DFT results

Task: estimate the DFT (PBE) result for BaSrTiSnO6 in P4/nmm (remark: doubtful: the cells may differ in a second way, such as a distortion that only some of them made, so their differences needn't come from the stated change).
Answer: calculated band gap Eg 2.81 eV

Q: What does LDA (VWN) give for Bi2Sr2Se5 in #164?
A: The calculated band gap Eg is 0.53 eV.

Task: estimate the DFT (PBEsol) result for PdS2 in #164 (at 3 GPa).
Answer: calculated band gap Eg 0.00 eV
Experimentally, PdS2 (Pbca) at ambient pressure has a band gap of 0.7 eV.

Q: What does GFN1-xTB (tight binding) give for W2Nb2Se7Te in #8 (+1.5% biaxial strain in the (100) plane)?
A: The calculated band gap Eg is 0.00 eV.

Task: estimate the optB86b-vdW result for γ-CuBr in #216 (-1% uniaxial strain along [111]).
Answer: calculated band gap Eg 0.46 eV
When unstrained CuBr (F-43m) is measured, the band gap is 3.08 eV.

Q: What does HSEsol give for NiCs2F6 in #225?
A: The calculated band gap Eg is 4.23 eV.

Task: estimate the hybrid DFT (HSE06) result for Sb2S3 in #166 (-0.75% biaxial strain in the (0001) plane).
Answer: calculated band gap Eg 0.59 eV
In experiments on unstrained Sb2S3 (Pnma), the band gap is 1.78 eV (298 K, direct).

Q: What does hybrid DFT (HSE06) give for Pb5SSe2Te2 in #160 (+1.2% biaxial strain in the (0001) plane)?
A: The calculated band gap Eg is 0.80 eV.

Q: What does GW (G₀W₀@PBE) give for Zr2PbSnO6 in #123?
A: The calculated band gap Eg is 2.40 eV.

Task: estimate the HSE06@PBE result for Ga3InSe3S in #156 (-2.4% biaxial strain in the (0001) plane).
Answer: calculated band gap Eg 1.99 eV

Q: What does HSEsol give for cubic HfPbO3?
A: The calculated band gap Eg is 3.45 eV.
In the lab, HfPbO3 (perovskite, Pbam) shows a band gap of 3.4 eV (optical measurement).

Task: estimate the rev-vdW-DF2 result for HfWS4 in #187 (+1.6% biaxial strain in the (0001) plane, other dimensions held).
Answer: calculated band gap Eg 0.00 eV

Task: estimate the DFT (PBEsol) result for NiRuGe2 in #4 (-0.8% biaxial strain in the (010) plane).
Answer: calculated band gap Eg 0.00 eV

Q: What does BLYP give for SnZrPb2O6 in #99?
A: The calculated band gap Eg is 1.61 eV.

Q: What does DFT (PBEsol) give for Ga3N2As in #156 (+1% biaxial strain in the (0001) plane, other dimensions held)?
A: The calculated band gap Eg is 0.00 eV.

Task: estimate the PBE+D3(BJ) result for P5Br2 in #166 (on the lattice of P5I2).
Answer: calculated band gap Eg 0.00 eV

Task: estimate the DFT (r2SCAN) result for Al4TiCo2 in #8 (-0.75% uniaxial strain along [001]).
Answer: calculated band gap Eg 0.00 eV

Q: What does DFT-LDA give for PbGe in #164?
A: The calculated band gap Eg is 0.00 eV.

Q: What does DFT (PBEsol) give for TiSi2C3 in #156 (at 10 GPa)?
A: The calculated band gap Eg is 0.00 eV.

Task: estimate the HSEsol result for Lu2La2N3F3 in #6 (-2% biaxial strain in the (001) plane).
Answer: calculated band gap Eg 2.19 eV

Q: What does hybrid DFT (HSE06) give for SnAg2BaS4 in #23 (+6.75% shear strain between [100] and [010])?
A: The calculated band gap Eg is 1.12 eV.
In experiments on unstrained SnAg2BaS4 (orthorhombic, I222), the band gap is 1.77 eV (single crystal).

Q: What does DFT (PBEsol) give for InGaP2 in #156?
A: The calculated band gap Eg is 0.74 eV.
Measurements on Ga0.5In0.5P (alloy, F-43m) find a band gap of 1.9 eV (298 K, direct, disordered, lattice-matched to GaAs, spectroscopic ellipsometry).

Task: estimate the GW (G₀W₀@PBE) result for 6H-SiC in P63mc (+1.5% biaxial strain in the (0001) plane).
Answer: calculated band gap Eg 2.75 eV
Measurements on unstrained SiC (6H, P63mc) find a band gap of 2.9 eV (300 K, indirect).

Task: estimate the r²SCAN+D3(BJ) result for NbTiS4 in P-3m1 (on the lattice of NbSnS4).
Answer: calculated band gap Eg 0.00 eV